Calculated properties

When NbMo<sub>3</sub>CN<sub>3</sub> (No. 156) (+2.4% biaxial strain in (0001), no Poisson relaxation) is calculated with LDA, the DOS within ~0.2 eV of E<sub>F</sub> is 0.372 states/eV per atom.
When Ga6P2AsSb3 (P3m1) is calculated with HSE06 (remark: doubtful: the gap is so narrow that the bands may be inverted), the average electron effective mass is 0.06 m₀.
We ran PBEsol on Zr<sub>6</sub>IrSb<sub>2</sub> (No. 189) (-1.2% biaxial strain parallel to (0001)) and found that its DOS within ~0.2 eV of E<sub>F</sub> is 0.849 states/eV per atom, its strain energy is 4.556 meV atom⁻¹ and its average in-plane stress (tensile positive) is -2.759 GPa.
When C<sub>14</sub>H<sub>14</sub>Cl<sub>2</sub>N<sub>2</sub>OZn (No. 2) is calculated with r2SCAN+D3(BJ)-ATM, the V/N is 10.7 Å³ per atom. In experiments on C14H14Cl2N2OZn (P-1), the volume is 11.29 Å³/atom (293 K, diffraction).
When powellite (calcium molybdenum oxide) is calculated with BEEF-vdW, the hole conductivity effective mass (directional harmonic mean) is 2.417 m₀.
We ran PBEsol on CrCu<sub>2</sub> (No. 139) (remark: not the ground state; doubtful) and found that its C<sub>13</sub> is 155.4 GPa, its C<sub>33</sub> is 279.3 GPa, its C<sub>44</sub> is 109.5 GPa, its Poisson's ratio from the Hill-averaged bulk and shear moduli is 0.359, its polycrystalline longitudinal sound velocity is 5.711 km s⁻¹ and its speed of sound (shear waves, polycrystal) is 2.682 km s⁻¹.
We ran G0W0+BSE on Rb<sub>2</sub>PdH<sub>6</sub> (No. 225) (+0.5% biaxial strain parallel to (001)) and found that its lowest direct exciton binding energy is 1.385 eV and its real part of the complex refractive index at 589 nm with excitonic effects is 1.763.
When Y8Te3 (C2/m) is calculated with r2SCAN, the DOS within ~0.4 eV of E<sub>F</sub> is 0.942 states/eV per atom.
We ran r2SCAN on distrontium iridium tetroxide (No. 139) and found that its magnetic moment is 0.13 Bohr magnetons per atom. As measured, Sr2IrO4 (I41/acd) has a saturation moment per atom of 0.02 μB (weak ferromagnetic net moment from canted spins).
We ran r2SCAN on Ti8Fe3Ag (P4/mmm) and found that its DOS within ~0.4 eV of E<sub>F</sub> is 0.881 states/eV per atom.
When Hf<sub>2</sub>ZrO (No. 9) (+0.5% biaxial strain parallel to (001)) is calculated with HISS, the DOS within ~0.2 eV of E<sub>F</sub> is 0.203 states/eV per atom, the strain energy is 0.870 meV atom⁻¹ and the average in-plane stress (tensile positive) is 1.571 GPa.
We ran PET-OMat-S (machine-learned potential) on Ga<sub>2</sub>Al<sub>3</sub>BN<sub>6</sub> (No. 146) and found that its K<sub>0</sub> is 198 GPa.
When NpSi<sub>3</sub> (No. 123) is calculated with PBEsol+D3(BJ), the V/N is 14.8 Å³ per atom.
We ran PBEsol on W2RuPt (P4/mmm) (remark: without LO-TO splitting) and found that its top zone-centre optical mode is 215 cm-1.
When Pd<sub>5</sub>Zn<sub>3</sub> (No. 65) (-1.5% biaxial strain parallel to (010)) is calculated with PET-MAD-S 1.6 (machine-learned potential), the V/N is 14.0 Å³ per atom.
When La2FeIn (P4/mmm) is calculated with AM05, the DOS within ~0.2 eV of E<sub>F</sub> is 1.212 states/eV per atom, the average band velocity magnitude at E<sub>F</sub> is 2.848 10⁵ m/s, the spin polarization around the Fermi energy is -41.62 % and the highest spin magnetic moment among all atomic sites is 1.540 μ_B.
We ran LDA+U on rutile germanium oxide (No. 136) and found that its calculated energy band gap is 1.47 eV. When GeO2 (P42/mnm) is measured, the band gap is 4.68 eV (rutile).
When WMoRu<sub>5</sub>Ag (No. 38) is calculated with PET-MAD-S 1.6 (machine-learned potential), the shear modulus (VRH average) is 115.4 GPa, the E<sub>VRH</sub> is 299.8 GPa, the Poisson's ratio from the Hill-averaged bulk and shear moduli is 0.299, the polycrystalline longitudinal sound velocity is 5.571 km s⁻¹, the speed of sound (shear waves, polycrystal) is 2.983 km s⁻¹ and the Debye temperature from elastic wave velocities is 408.7 K.
We ran r2SCAN on Rb<sub>2</sub>PbSb<sub>2</sub> (No. 72) (remark: doubtful) and found that its hole conductivity effective mass (directional harmonic mean) is 1.050 m₀.
When C5H9NO6S (P-1) (+1.5% uniaxial strain along [001]) is calculated with LDA (remark: doubtful), the hole conductivity effective mass (directional harmonic mean) is 6.985 m₀.
When ordered Mg<sub>0.5</sub>Hg<sub>0.5</sub>Te (No. 31) (+0.75% uniaxial strain parallel to [010]) is calculated with rSCAN, the average electron effective mass is 0.10 m₀.
When strontium orthogermanate (No. 139) is calculated with RPA@r2SCAN (remark: doubtful: it includes the strain energy of another functional's geometry), the E<sub>form</sub> is -2.73 eV atom⁻¹.
We ran PBEsol on iridium(IV) sulfide (No. 136) and found that its V/N is 17.2 Å³ per atom. When IrS2 (Pnma) is measured, the volume is 16.54 Å³/atom (diffraction).
When LaCuSe (P4/nmm) (on the lattice of LaAuSe) is calculated with r2SCAN, the DOS within ~0.2 eV of E<sub>F</sub> is 0.081 states/eV per atom.
We ran rVV10 on Al<sub>4</sub>Te<sub>2</sub>SeS (No. 160) and found that its frequency of the lowest Γ-point optical mode (negative values denote imaginary frequencies) is 21.92 cm-1.
We ran r2SCAN on TiW<sub>2</sub>Al<sub>6</sub> (No. 21) (under 9 GPa) and found that its V/N is 14.7 Å³ per atom.
We ran PBEsol on LuCuO2 (P63/mmc) and found that its lattice parameter a is 3.422 Å, its lattice parameter c is 11.35 Å, its theoretical density is 7.808 g/cm³ and its average distance from each atom to its closest neighbor is 1.915 Å.
When AgAu<sub>2</sub>AsS<sub>4</sub> (No. 31) is calculated with MACE-MPA-0 (machine-learned potential), the K<sub>0</sub> is 17 GPa.
When AgPt<sub>7</sub> (No. 166) is calculated with r2SCAN, the theoretical density is 19.72 g/cm³, the average distance from each atom to its closest neighbor is 2.783 Å, the lattice parameter a is 2.783 Å, the lattice parameter c is 55.50 Å and the ⟨d⟩ from the Pt site to its 12 NNs is 2.796 Å.
When SrCd2Au2Al2 (R-3m) is calculated with PBEsol, the DOS within ~0.2 eV of E<sub>F</sub> is 0.413 states/eV per atom.
We ran HSE06 on CsLi<sub>2</sub>I<sub>3</sub> (No. 115) and found that its C<sub>33</sub> is 19.36 GPa, its C<sub>44</sub> is 7.79 GPa, its Poisson's ratio from the Hill-averaged bulk and shear moduli is 0.292, its polycrystalline longitudinal sound velocity is 2.410 km s⁻¹, its speed of sound (shear waves, polycrystal) is 1.306 km s⁻¹ and its Debye temperature from elastic wave velocities is 128.7 K.
We ran PBEsol on Mn<sub>2</sub>Ga<sub>5</sub> (No. 127) (under 6 GPa) and found that its V/N is 13.7 Å³ per atom. As measured, Mn2Ga5 (P4/mbm) at ambient pressure has a volume of 15.19 Å³/atom (293 K, diffraction).